Computed values

According to GGA-PBE, Hf4Cr2CN (P-3m1) has a ΔHf of -0.43 eV per atom.
According to SevenNet-0 (machine-learned potential), KVTe2 (R3m) (remark: without LO-TO splitting) has a highest-frequency Γ mode without LO–TO splitting of 184 cm⁻¹.
At the GGA-PBE level, orthorhombic WTi3Si4 (Pmm2, #25) (-4.5% uniaxial strain along [001]) shows a longest Ti bond length in the first coordination shell of 3.110 angstrom and an average transverse strain of 1.679 %.
According to SevenNet-l3i5 (machine-learned potential), orthorhombic PtNiS2 (Pmmm, #47) (+3% biaxial strain in the (001) plane, other dimensions held) has an energy difference ΔE with respect to the unstrained lattice of 20.15 meV atom⁻¹ and a direction-averaged in-plane stress σip (positive for tension) of 5.802 GPa.
According to PBE+D3(BJ), tetragonal NaAlSi (P4/nmm, #129) (remark: doubtful) has a DOS near EF (about ±0.2 eV) of 0.133 states/eV per atom.
According to GGA-PBE, monoclinic GeSi2 (Cm, #8) has a mean atomic volume of 21.5 Å^3/atom.
At the GGA-PBE level, a 2D form of GeSSe (-3% biaxial strain in its plane) (remark: doubtful) shows a work function Φ of 5.59 eV.
According to SevenNet-0 (machine-learned potential), tetragonal TaNbCo6 (P4/mmm, #123) (+2.4% biaxial strain in the (100) plane) has an energy difference ΔE with respect to the unstrained lattice of 6.951 meV atom⁻¹ and a direction-averaged in-plane stress σip (positive for tension) of 3.576 GPa.
According to GGA-PBE, TiNbO4 (P-4m2) has a mean atomic volume of 10.6 Å^3/atom.
At the Tersoff (force field) level, orthorhombic SiGe (Pmm2, #25) shows a Voigt–Reuss–Hill shear modulus of 56.30 GPa and a Hill Young's modulus EH of 138.7 GPa.
According to GGA-PBE, D022 tantalum trialuminide (at 4 GPa) has a computed band gap Eg of 0.00 eV. As measured, TaAl3 (I4/mmm) at ambient pressure has a band gap of 0 eV (metallic, no gap).
At the GGA-PBEsol level, zincblende germanium carbide shows a total (electronic + ionic) dielectric constant of 11.0.
At the GGA-PBEsol level, rhombohedral NaCrSe2 (R-3m, #166) (-1.5% uniaxial strain along [1-100]) shows a unit cell dimension c of 20.31 angstrom, a density ρ of 4.830 g cm⁻³, a mean nearest-neighbor separation of 2.623 angstrom, a minimum distance from Cr to its nearest neighbors of 2.516 angstrom, a longest Cr bond length in the first coordination shell of 2.528 angstrom and an average transverse strain of 0.420 %. As measured, unstrained NaCrSe2 (R-3m) has a = 3.732, c = 20.237 Å (4 K, diffraction).
At the LAK level, orthorhombic La2ScAl3O9 (Cmmm, #65) shows an average electron effective mass of 0.98 m_e.
At the GGA-PBE level, zincblende zinc sulphide (+2.4% biaxial strain in the (001) plane) shows an average electron effective mass of 0.17 m_e. When unstrained ZnS (zincblende, F-43m) is measured, the electron mass is 0.34 m_e (average mass at zone centre).
According to GGA-PBEsol, tetragonal SrZn2Ge2 (I4/mmm, #139) (at 1 GPa) has a mean atomic volume of 19.6 Å^3/atom.
At the AM05 level, TiAu2 (I4/mmm) shows a magnetic moment of 0.00 μB per atom.
According to DFT-LDA, cubic AuBe (Pm-3m, #221) (remark: doubtful) has a Voigt–Reuss–Hill shear modulus of 65.48 GPa and a Hill Young's modulus EH of 176.0 GPa.
According to GGA-PBEsol, orthorhombic Hg2Zn3S4Se (Imm2, #44) (+1.5% shear strain between [100] and [010]) has a mean nearest-neighbor separation of 2.388 angstrom, a minimum distance from S to its nearest neighbors of 2.337 angstrom and a longest S bond length in the first coordination shell of 2.538 angstrom.
According to DFT-LDA, AlZrN2 (P-3m1) (on the lattice of AlMoN2) has a DOS near EF (about ±0.2 eV) of 0.206 states/eV per atom and an average electron speed at the Fermi level of 7.857 10⁵ m/s.
At the r2SCAN meta-GGA level, hexagonal AuCo4In3 (P-6m2, #187) (at 5 GPa) shows a magnetic moment of 0.94 μB per atom.
According to optB88-vdW, Sc2GaP3 (P-6m2) has a mean atomic volume of 19.0 Å^3/atom.
According to PET-OMat-S (machine-learned potential), trigonal CdZn2S2Te (P3m1, #156) (+0.5% biaxial strain in the (11-20) plane) has an energy difference ΔE with respect to the unstrained lattice of 0.365 meV atom⁻¹ and a direction-averaged in-plane stress σip (positive for tension) of 0.463 GPa.
According to EAM (force field), FeCo2Pt (Pmm2) has a mean atomic volume of 11.6 Å^3/atom.